SbTi₅ (Cmmm)
functional: MS2
calculated band gap: 0.0 eV

Ag₂MgSSnTe₃ (Cc)
functional: HISS
calculated band gap: 1.2 eV

BiSbTe (Pnma)
functional: B3PW91
calculated band gap: 0.7 eV

HfMo₂V₈W (P3m1), at 10 GPa
functional: DFT-LDA
calculated band gap: 0.0 eV

uzonite (As₄S₅)
functional: evGW@r2SCAN
calculated band gap: 3.4 eV

Si3C4 (C2/m), +3% shear strain between [100] and [010]
functional: DFT (PBEsol)
calculated band gap: 0.4 eV

In₃Rh₂Ru (I4/mmm), +2.25% biaxial strain in the (001) plane
functional: DFT (PBEsol)
calculated band gap: 0.0 eV

Nb4Ni3 (P6/mmm)
functional: HSE06 hybrid DFT
calculated band gap: 0.0 eV

Sr3Al3Si2VO14 (P321)
functional: mBJ
calculated band gap: 2.8 eV

CdHg₂S₅Zn₂ (R3m)
functional: HSE06 hybrid DFT
calculated band gap: 1.3 eV

CdSTe₂Zn₂ (C222), -1% biaxial strain in the (001) plane
functional: HSE06 hybrid DFT
calculated band gap: 0.6 eV

GeHf₂S₈Zr (Cmmm)
functional: DFT (PBEsol)
calculated band gap: 0.0 eV

FeSi (P2₁/c)
functional: SOGGA
calculated band gap: 0.0 eV
experiment: FeSi (P213): band gap = 0.04 eV (approximate value, correlation-induced gap)

O₂Ru (C2/m), +1% biaxial strain in the (001) plane, other dimensions held
functional: WC
calculated band gap: 0.0 eV
experiment: unstrained O2Ru (P42/mnm): band gap = 0 eV (a metal, no gap)

Y2Co4SiGe (Amm2), spins alternating (010) planes
functional: r2SCAN meta-GGA
calculated band gap: 0.0 eV

AgAuW₁₆ (C2/m)
functional: SOGGA
calculated band gap: 0.0 eV

Cd₂MgO₅Zn₂ (I4̄m2)
functional: HSE06 hybrid DFT
calculated band gap: 1.9 eV

PtS₆SnTi (P3m1), -0.8% biaxial strain in the (0001) plane
functional: ωB97X
calculated band gap: 5.3 eV

Ti2Ag2ZnF14 (C2/m), on the lattice of Zr2Ag2ZnF14
functional: HSE06 hybrid DFT
calculated band gap: 0.8 eV

AsAu₂Ca₂Sb (P3m1), +1% biaxial strain in the (0001) plane
functional: DFT-LDA
calculated band gap: 0.0 eV

GaInO₃ (P6₁), -1% uniaxial strain along [0001]
functional: r2SCAN meta-GGA
calculated band gap: 2.5 eV
experiment: unstrained GaInO3 (β-Ga2O3 type, C2/m): band gap = 3.3 eV (approximate)

HfO₄Ta (P4/nmm)
functional: HSE06 hybrid DFT
calculated band gap: 0.0 eV

CaCuO₂ (Cmmm), -3% biaxial strain in the (010) plane
functional: HSE06 hybrid DFT
calculated band gap: 0.0 eV
experiment: unstrained CaCuO2 (P4/mmm): band gap = 1.5 eV

Na2PdCl6 (R-3)
functional: rev-vdW-DF2
calculated band gap: 1.5 eV

AlTe₆Y₃ (R3̄), on the lattice of Sc3AlTe6
functional: HSE06 hybrid DFT
calculated band gap: 0.6 eV

AlIn₄P₅ (I4̄m2)
functional: N12-SX
calculated band gap: 2.0 eV
experiment: Al0.2In0.8P (P63mc): band gap = 1.8 eV (nanostructure, 300 K, broad cathodoluminescence peak assigned to the shell)

As₄Ga₂Sr₃ (C2/c), +1.6% biaxial strain in the (100) plane
functional: r2SCAN meta-GGA
calculated band gap: 1.1 eV

Ba₂BiI (R3̄m)
functional: evGW0@r2SCAN
calculated band gap: 1.9 eV

Al₆Cu₂NiPt (P3m1)
functional: TM
calculated band gap: 0.0 eV

CCl₃F₃Ge (C2/m)
functional: HSE06+D3
calculated band gap: 6.4 eV

Th4N2Sb2SO (C222)
functional: HSE06 hybrid DFT
calculated band gap: 0.8 eV

Al₈C₂OS₇ (Cm), -0.75% biaxial strain in the (010) plane
functional: HSE06 hybrid DFT
calculated band gap: 3.1 eV